| crystal | symmetry | system | functional | remark | result | lab value |
|---|---|---|---|---|---|---|
| rhombohedral Al4In3Sb7 | R3m | - | mBEEF | doubtful: it includes the strain energy of another functional's geometry | heat of formation -0.2 eV atom⁻¹ | - |
| rhombohedral Al6AsBSb6 | R3m | - | DFT-r2SCAN | - | average volume per atom 27 Å^3/atom | - |
| monoclinic I4InK2Na | P2/m | - | DFT-PBEsol | - | heat of formation -1.3 eV atom⁻¹ | - |
| CaF2 | Fm-3m | +2% uniaxial strain along [110], other dimensions held | r2SCAN+D4 | - | lowest Γ-point phonon frequency excluding acoustic modes (imaginary reported as negative) 242.0 cm^-1; average high-frequency dielectric constant 2.183; orientationally averaged refractive index in the long-wavelength limit 1.477 | unstrained CaF2 (Fm-3m): electronic permittivity 2.05, refractive index 1.434 (at 589 nm) |
| TiP-type hafnium phosphide | - | - | DFT-r2SCAN | - | bulk resistivity at room temperature 28 μΩ-cm | - |
| HfTi4S4Se6 | P3m1 | - | DFT (LDA) | - | electronic DOS in a window of about ±0.4 eV centered on the Fermi energy 0.381 states/eV per atom | - |
| CeSH | P63/mmc | - | MVS | - | electronic DOS in a window of about ±0.2 eV centered on the Fermi energy 1.567 states/eV per atom; spin polarization near the Fermi level 97.86 %; maximum local spin moment 1.041 Bohr magnetons | - |
| monoclinic LaNbO6Sr2 | C2/m | - | GAM | - | average high-frequency dielectric constant 4.620; orientationally averaged refractive index in the long-wavelength limit 2.149 | - |